DFT-PBE gives orthorhombic PtRbCs (Pnma, orthorhombic) a formation energy from the elements of 0.0 eV atom⁻¹.

r²SCAN+rVV10 predicts that orthorhombic OsOF2 (Cmc21, orthorhombic) has an average volume per atom of 12 A^3/atom.

DFT-r2SCAN gives CsV2O5 (P21/m) a formation energy from the elements of -2.6 eV atom⁻¹.

DFT-HSE06 predicts that orthorhombic lithium metaborate (Pna21, orthorhombic) has a calculated minimum vertical gap between the valence and conduction bands of 10.43 eV, a volumetric mass density of 2.89 g/cc and a formation energy with respect to competing phases of -21 meV/atom. Experiment gives LiBO2 (P21/c) an optical gap of 7.56 eV (vacuum-UV transmission cutoff). Experiment gives LiBO2 (phase not stated) a density of 2.18 g/cm³ (298 K, monoclinic).